DFT (r2SCAN) run on CoCu2In (space group P4/mmm, no. 123), in the unit cell of PdCu2In finished: c-axis Drude plasma frequency = 6.288 eV, (ρλ)_avg over directions = 11.21 10⁻¹⁶ Ω m², in-plane ρ0 × λ (⊥ c) = 11.08 10⁻¹⁶ Ω m², ρ × λ parallel to the c axis = 11.48 10⁻¹⁶ Ω m²
DFT-PBEsol run on Sc2AuCuGe2 (space group P3m1, no. 156) (remark: doubtful) finished: c-axis Drude plasma frequency = 1.055 eV, ρ × λ parallel to the c axis = 130.1 10⁻¹⁶ Ω m²
DFT-PBEsol run on SrNiCuSi (space group R3m, no. 160) (remark: doubtful) finished: c-axis Drude plasma frequency = 2.033 eV, ρ × λ parallel to the c axis = 57.78 10⁻¹⁶ Ω m²
DFT (r2SCAN) run on MoRu2Co (space group P4/mmm, no. 123), in the unit cell of TaRu2Co finished: c-axis Drude plasma frequency = 6.282 eV, (ρλ)_avg over directions = 7.484 10⁻¹⁶ Ω m², in-plane ρ0 × λ (⊥ c) = 7.476 10⁻¹⁶ Ω m², ρ × λ parallel to the c axis = 7.498 10⁻¹⁶ Ω m²
DFT (r2SCAN) run on AlB2-type TiB2 (space group P6/mmm) (remark: doubtful) finished: c-axis Drude plasma frequency = 3.519 eV
DFT-PBEsol run on Co2Sn2Si (space group P-3m1) (remark: doubtful: two programs disagree under PBEsol) finished: c-axis Drude plasma frequency = 4.025 eV, ρ × λ parallel to the c axis = 14.34 10⁻¹⁶ Ω m²
DFT (r2SCAN) run on Zr2NbIn (space group P4/mmm) (remark: doubtful) finished: c-axis Drude plasma frequency = 2.899 eV, ρ × λ parallel to the c axis = 24.32 10⁻¹⁶ Ω m²
DFT-PBEsol run on PdCoO2 delafossite, under an applied pressure of 5 GPa (remark: doubtful: two programs disagree under PBEsol) finished: c-axis Drude plasma frequency = 0.302 eV, ρ × λ parallel to the c axis = 2662 10⁻¹⁶ Ω m² [experiment: PdCoO2 (R-3m): plasma energy 0.285 eV (along c, at room temperature, from a fit to reflectance spectra, on a single crystal)]